r²SCAN gives orthorhombic YFO (Imma, No. 74) a calculated density of 5.591 g/cm³, an average nearest-neighbour interatomic distance of 2.044 Å, a unit-cell edge length a of 5.411 Å, a unit-cell parameter b of 7.809 Å, a cell length c of 5.419 Å and a shortest interatomic distance involving Fe of 1.986 Å. As measured, YFeO3 (perovskite, Pnma) has a density of 5.667 g/cm³ (from unit-cell volume).
r2SCAN+D3(BJ) gives monoclinic TaHf2S2Se4 (Cm, No. 8) a calculated density of 7.344 g/cm³, an average nearest-neighbour interatomic distance of 2.545 Å, a unit-cell edge length a of 6.256 Å, a unit-cell parameter b of 10.81 Å, a cell length c of 6.134 Å and a cell angle beta (conventional cell) of 90.27 °.
r²SCAN predicts that monoclinic Hg2SiGe2 (Cm, No. 8) has a calculated density of 7.761 g/cm³, an average nearest-neighbour interatomic distance of 2.457 Å, a unit-cell edge length a of 22.62 Å, a unit-cell parameter b of 3.964 Å, a cell length c of 5.585 Å and a cell angle beta (conventional cell) of 100.9 °.
PBEsol gives rhombohedral Sr3CdPtO6 (R-3c, No. 167) a calculated density of 7.196 g/cm³, an average nearest-neighbour interatomic distance of 2.193 Å, a unit-cell edge length a of 9.551 Å, a cell length c of 11.68 Å and a mean bond length between the Cd site and its 4 nearest neighbours of 2.340 Å. When Sr3CdPtO6 (R-3c) is measured, a = 9.641, c = 11.594 Å (293 K, diffraction).
r2SCAN+rVV10 gives orthorhombic nickel diselenide (Pbca, No. 61) a calculated density of 7.050 g/cm³, an average nearest-neighbour interatomic distance of 2.438 Å, a unit-cell edge length a of 5.867 Å, a unit-cell parameter b of 5.903 Å, a cell length c of 5.893 Å and a shortest interatomic distance involving Ni of 2.438 Å. In experiments on NiSe2 (Pa-3), the density is 6.7948 g/cm³ (300 K).
r²SCAN gives trigonal LaCu3Sb2 (P-3m1, No. 164) a calculated density of 7.810 g/cm³, an average nearest-neighbour interatomic distance of 2.732 Å, a unit-cell edge length a of 4.363 Å, a cell length c of 7.390 Å and a mean bond length between the Sb site and its 10 nearest neighbours of 2.932 Å.
r2SCAN+D3(BJ) gives monoclinic Nb2SnTe6 (C2/m, No. 12) a calculated density of 7.392 g/cm³, an average nearest-neighbour interatomic distance of 2.834 Å, a unit-cell edge length a of 17.19 Å, a unit-cell parameter b of 3.680 Å, a cell length c of 8.582 Å and a cell angle beta (conventional cell) of 117.6 °.
HSE06 predicts that monoclinic Lu2Si2S7 (C2/m, No. 12) has a calculated density of 4.015 g/cm³, an average nearest-neighbour interatomic distance of 2.211 Å, a unit-cell edge length a of 8.554 Å, a unit-cell parameter b of 10.73 Å, a cell length c of 5.814 Å and a cell angle beta (conventional cell) of 102.2 °.
r²SCAN predicts that hexagonal Mo4GaGeC2 (P-6m2, No. 187) has a calculated density of 8.579 g/cm³, an average nearest-neighbour interatomic distance of 2.271 Å, a unit-cell edge length a of 3.107 Å, a cell length c of 12.74 Å and a mean bond length between the Mo site and its 3 nearest neighbours of 2.123 Å.
r²SCAN predicts that rhombohedral PbZn4SSe4 (R3m, No. 160) has a calculated density of 6.756 g/cm³, an average nearest-neighbour interatomic distance of 2.672 Å, a unit-cell edge length a of 3.817 Å, a cell length c of 47.72 Å and a mean bond length between the Zn site and its 6 nearest neighbours of 2.651 Å.
r²SCAN gives Sr2Pd4As3Bi (P-4m2) a calculated density of 8.063 g/cm³, an average nearest-neighbour interatomic distance of 2.714 Å, a unit-cell edge length a of 4.491 Å, a cell length c of 10.56 Å and a mean bond length between the Bi site and its 4 nearest neighbours of 2.724 Å.
r²SCAN predicts that VBiO3 (Pm-3m) (remark: not the ground state) has a calculated density of 8.717 g/cm³, an average nearest-neighbour interatomic distance of 2.104 Å, a unit-cell edge length a of 3.885 Å and a mean bond length between the V site and its 6 nearest neighbours of 1.943 Å.
r²SCAN gives Pd2In3 (P63/mmc) a calculated density of 8.661 g/cm³, an average nearest-neighbour interatomic distance of 2.728 Å, a unit-cell edge length a of 4.396 Å, a cell length c of 12.77 Å and a first-shell ⟨d⟩ at the In site of 3.010 Å.
PBEsol predicts that MgCoIrSn (F-43m) (-1.5% biaxial strain in the (110) plane) has a calculated density of 11.26 g/cm³, an average nearest-neighbour interatomic distance of 2.634 Å, a shortest center-to-vertex distance in the Ir coordination polyhedron of 2.640 Å, a longest Ir–neighbour distance in the first coordination sphere of 2.686 Å and a lattice strain Δd/d0 of the (110) planes of 1.263 %.
PBEsol gives tetragonal CsFeSb (P4/nmm, No. 129) (at 4 GPa) a calculated density of 6.742 g/cm³, an average nearest-neighbour interatomic distance of 2.832 Å, a shortest center-to-vertex distance in the Cs coordination polyhedron of 3.471 Å, a longest Cs–neighbour distance in the first coordination sphere of 3.471 Å and a dilatation ΔV/V of -30.14 %.
r2SCAN+rVV10 gives trigonal Co3CuAg4 (P3m1, No. 156) a calculated density of 9.879 g/cm³, an average nearest-neighbour interatomic distance of 2.572 Å, a unit-cell edge length a of 2.710 Å, a cell length c of 17.75 Å and a first-shell ⟨d⟩ at the Ag site of 2.723 Å.
r²SCAN gives Co3Ag3Cu (Cm) a calculated density of 9.566 g/cm³, an average nearest-neighbour interatomic distance of 2.532 Å, a unit-cell edge length a of 9.856 Å, a unit-cell parameter b of 2.730 Å, a cell length c of 7.287 Å and a cell angle beta (conventional cell) of 93.28 °.
r2SCAN+D3(BJ) gives trigonal Ti2WS2Se4 (P3m1, No. 156) a calculated density of 5.753 g/cm³, an average nearest-neighbour interatomic distance of 2.505 Å, a unit-cell edge length a of 3.355 Å, a cell length c of 19.53 Å and a mean bond length between the W site and its 6 nearest neighbours of 2.451 Å.
r2SCAN+D3(BJ) gives SiP2O6F2 (P-3) a calculated density of 3.027 g/cm³, an average nearest-neighbour interatomic distance of 1.535 Å, a unit-cell edge length a of 4.728 Å, a cell length c of 6.350 Å and a mean bond length between the Si site and its 6 nearest neighbours of 1.761 Å.
r²SCAN gives monoclinic Ga5Al3N5As3 (Pm, No. 6) a calculated density of 4.881 g/cm³, an average nearest-neighbour interatomic distance of 1.943 Å, a unit-cell edge length a of 7.225 Å, a unit-cell parameter b of 3.446 Å, a cell length c of 9.900 Å and a cell angle beta (conventional cell) of 91.61 °.
r2SCAN+rVV10 gives Pd2S3 (R-3m) a calculated density of 6.246 g/cm³, an average nearest-neighbour interatomic distance of 2.404 Å, a unit-cell edge length a of 3.534 Å, a cell length c of 22.79 Å and a first-shell ⟨d⟩ at the S site of 2.467 Å.
PBEsol predicts that tetragonal lithium orthophosphate (I-42m, No. 121) has a calculated density of 2.497 g/cm³, an average nearest-neighbour interatomic distance of 1.706 Å, a unit-cell edge length a of 4.328 Å, a cell length c of 8.222 Å and a mean bond length between the P site and its 4 nearest neighbours of 1.555 Å. Measurements on Li3PO4 (lithiophosphate, Pmn21) find a density of 2.479 g/cm³ (X-ray density from cell).
r²SCAN predicts that Mg4CuS5 (Immm) has a calculated density of 3.140 g/cm³, an average nearest-neighbour interatomic distance of 2.541 Å, a unit-cell edge length a of 3.640 Å, a unit-cell parameter b of 5.106 Å, a cell length c of 18.27 Å and a mean bond length between the S site and its 6 nearest neighbours of 2.571 Å.
r²SCAN predicts that orthorhombic GeCSn6 (Cmm2, No. 35) has a calculated density of 5.539 g/cm³, an average nearest-neighbour interatomic distance of 2.491 Å, a unit-cell edge length a of 4.316 Å, a unit-cell parameter b of 10.91 Å, a cell length c of 10.14 Å and a first-shell ⟨d⟩ at the Sn site of 2.721 Å.
r²SCAN gives hexacelsian (barium aluminum silicate) (P-3, No. 147) a calculated density of 3.279 g/cm³, an average nearest-neighbour interatomic distance of 1.722 Å, a unit-cell edge length a of 5.301 Å, a cell length c of 7.814 Å and a mean bond length between the Si site and its 4 nearest neighbours of 1.624 Å. Experimentally, it has a = 5.25, c = 7.84 Å (X-ray diffraction). Experimentally, BaAl2Si2O8 (celsian, C2/c) has a density of 3.4 g/cm³ (from cell volume).
PBEsol predicts that monoclinic copper thiochromite (P2/m, No. 10) has a calculated density of 4.484 g/cm³, an average nearest-neighbour interatomic distance of 2.355 Å, a unit-cell edge length a of 5.528 Å, a unit-cell parameter b of 3.410 Å, a cell length c of 5.813 Å and a cell angle beta (conventional cell) of 91.79 °.
PBEsol gives Sr2PdI (P21/m) a calculated density of 5.259 g/cm³, an average nearest-neighbour interatomic distance of 3.128 Å, a unit-cell edge length a of 6.348 Å, a unit-cell parameter b of 4.471 Å, a cell length c of 9.238 Å and a cell angle beta (conventional cell) of 100.2 °.
r²SCAN gives orthorhombic In4BP3As2 (Imm2, No. 44) a calculated density of 5.067 g/cm³, an average nearest-neighbour interatomic distance of 2.361 Å, a unit-cell edge length a of 4.017 Å, a unit-cell parameter b of 20.38 Å, a cell length c of 5.708 Å and a mean bond length between the B site and its 4 nearest neighbours of 2.133 Å.
HSE06 predicts that rhombohedral rubidium iodide (R3m, No. 160) has a calculated density of 3.410 g/cm³, an average nearest-neighbour interatomic distance of 3.715 Å, a unit-cell edge length a of 5.139 Å, a cell length c of 27.12 Å and a mean bond length between the I site and its 6 nearest neighbours of 3.730 Å. In the lab, RbI (Fm-3m) shows a density of 3.57 g/cm³.
PBEsol predicts that monoclinic BaHg4Sb2 (C2/m, No. 12) has a calculated density of 10.14 g/cm³, an average nearest-neighbour interatomic distance of 2.957 Å, a unit-cell edge length a of 11.80 Å, a unit-cell parameter b of 5.568 Å, a cell length c of 7.281 Å and a cell angle beta (conventional cell) of 125.9 °.
PBEsol gives cubic NaBi2 (Fd-3m, No. 227) a calculated density of 7.392 g/cm³, an average nearest-neighbour interatomic distance of 3.460 Å, a unit-cell edge length a of 9.254 Å and a mean bond length between the Na site and its 16 nearest neighbours of 3.879 Å.
r²SCAN gives monoclinic Cd2SnS3 (C2/c, No. 15) a calculated density of 5.611 g/cm³, an average nearest-neighbour interatomic distance of 2.715 Å, a unit-cell edge length a of 6.812 Å, a unit-cell parameter b of 11.87 Å, a cell length c of 6.809 Å and a cell angle beta (conventional cell) of 109.0 °.